DFT results

## ZnO (F-43m), +5.4% shear strain between [001] and [110]
PBE+D4+U results
electron effective mass m*: 0.19 m₀
experiment: unstrained ZnO (P63mc): electron mass 0.27 m_e (mean value)

## ilmenite-type MnSnO₃, +3% biaxial strain in the (0001) plane
PBE+U results
magnetic moment: 0.00 μB/atom

## TaNbS₅ (P2₁/m)
r²SCAN results
S-site bond distance averaged over the first neighbor shell: 2.506 angstrom

## 1T-TiSe2 (P-3m1), at 2 GPa
r²SCAN results
atomic volume: 21.4 Å³ per atom
experiment: TiSe2 (P-3m1) at ambient pressure: volume 21.80 Å³/atom (diffraction)